## ordered Sn0.25Si0.75 (P3m1)
PW91 results
remark: doubtful: it includes the strain energy of another functional's geometry
formation energy per atom: 0.17 eV/atom

## moganite (SiO2)
SevenNet-0 (machine-learned potential) results
formation energy per atom: -2.84 eV/atom
measured: SiO2 (phase not stated): formation enthalpy -217.7 kcal/mol (298 K, crystalline)

## Ti2Nb2CN3 (I4/mmm)
DFT-PBEsol results
formation energy per atom: -1.42 eV/atom

## YNi2Si2 (I4/mmm)
DFT-PBE results
remark: doubtful: it includes the strain energy of another functional's geometry
formation energy per atom: -0.85 eV/atom

## 2H-WTe2 (P63/mmc)
PET-MAD-S 1.6 (machine-learned potential) results
remark: doubtful: it includes the strain energy of another functional's geometry
formation energy per atom: -0.07 eV/atom
measured: WTe2 (Pmn21): formation enthalpy -38 kJ/mol (single crystal, 298.15 K, fluorine combustion calorimetry)

## silver subfluoride (Ag2F) (P-3m1)
DFT-PBEsol results
formation energy per atom: -0.67 eV/atom
measured: formation enthalpy -212 kJ/mol

## Zn3Cd5S4Se2Te2 (Cm)
PET-MAD-S 1.6 (machine-learned potential) results
formation energy per atom: -0.75 eV/atom

## Pb2HfRuO6 (P4/mmm)
DFT (LDA) results
remark: doubtful: it includes the strain energy of another functional's geometry
formation energy per atom: -2.19 eV/atom

## In2Y3Al3N8 (Pm)
DFT-PBEsol results
remark: doubtful: it includes the strain energy of another functional's geometry
formation energy per atom: -1.04 eV/atom

## ZnZrO3 (R3c)
DFT-PBEsol results
formation energy per atom: -2.64 eV/atom

## InGaSSe (P3m1), 2D sheet, layer number N = 1
PET-OMAD-S+D3(BJ) (machine-learned potential) results
formation energy per atom: -0.43 eV/atom

## Au4Pb2As2PSb (Cm)
DFT-PBEsol results
formation energy per atom: 0.06 eV/atom

## Cd2MnS3 (Imm2)
DFT-PBEsol results
formation energy per atom: -0.56 eV/atom

## MnPtSb (F-43m)
DFT-PBEsol results
formation energy per atom: -0.30 eV/atom

## ordered Na0.75Li0.25S (P-6m2)
DFT (LDA) results
remark: doubtful: it includes the strain energy of another functional's geometry
formation energy per atom: -1.01 eV/atom

## ScInGaN3 (P3m1)
PET-OMat-S (machine-learned potential) results
formation energy per atom: -0.54 eV/atom

## TiWGe2Si2 (F222)
SevenNet-0 (machine-learned potential) results
formation energy per atom: -0.38 eV/atom

## Ge2Si3 (Cm)
DFT-PBEsol results
formation energy per atom: 0.01 eV/atom

## ordered Sb2S1.5Te1.5 (Cm), 2D sheet, layer number N = 1
PBE+D3(BJ) results
formation energy per atom: -0.13 eV/atom

## SnOS (P213)
MACE-MPA-0+D3(BJ) (machine-learned potential) results
formation energy per atom: -1.07 eV/atom

## Zr2Ga (I4/mcm)
DFT-PBE results
remark: doubtful: it includes the strain energy of another functional's geometry
formation energy per atom: -0.46 eV/atom
measured: formation enthalpy -160.2 kJ/mol, or -0.5535 eV/atom (powder, high-temperature direct synthesis calorimetry)

## ordered WS1.5Se0.5 (Cm)
PBE+D3(BJ) results
formation energy per atom: -0.85 eV/atom

## Ge2SiN4 (R3m)
DFT (LDA) results
formation energy per atom: -0.70 eV/atom

## In4GaPAs4 (Imm2)
DFT-PBE results
remark: doubtful: it includes the strain energy of another functional's geometry
formation energy per atom: -0.24 eV/atom